Benchmark for PdBi2 (I4/mmm)

### Density
| source | value | notes |
|---|---|---|
| PBE+D3(BJ) | 12.07 g/cm³ | calculated |
| optB86b-vdW | 11.76 g/cm³ | calculated |
| r2SCAN+D3(BJ) | 11.86 g/cm³ | calculated |
| PBEsol | 12.04 g/cm³ | calculated |
| r2SCAN | 11.5 g/cm³ | calculated |
| PBE | 11.39 g/cm³ | calculated |
| rev-vdW-DF2 | 11.67 g/cm³ | calculated |
| r2SCAN+rVV10 | 11.79 g/cm³ | calculated |
| experiment | 11.87 g/cm³ | β, X-ray density |

### Lattice constant c
| source | value | notes |
|---|---|---|
| r2SCAN+D3(BJ) | 12.95 Å | calculated |
| PBE | 13.09 Å | calculated |
| PBE+D3(BJ) | 12.68 Å | calculated |
| r2SCAN | 13.18 Å | calculated |
| PBEsol | 12.77 Å | calculated |
| rev-vdW-DF2 | 12.86 Å | calculated |
| experiment | 12.98 Å | tetragonal beta phase, single crystal, X-ray diffraction |
| experiment | 12.963 Å | tetragonal beta phase, layered, single crystal, 300 K, X-ray diffraction |

### Lattice constant a
| source | value | notes |
|---|---|---|
| PBEsol | 3.362 Å | calculated |
| PBE+D3(BJ) | 3.374 Å | calculated |
| r2SCAN+D3(BJ) | 3.363 Å | calculated |
| PBE | 3.417 Å | calculated |
| rev-vdW-DF2 | 3.402 Å | calculated |
| r2SCAN | 3.388 Å | calculated |
| experiment | 3.362 Å | β |
| experiment | 3.37 Å | powder X-ray diffraction |
| experiment | 3.369 Å | tetragonal beta phase, single crystal, X-ray diffraction |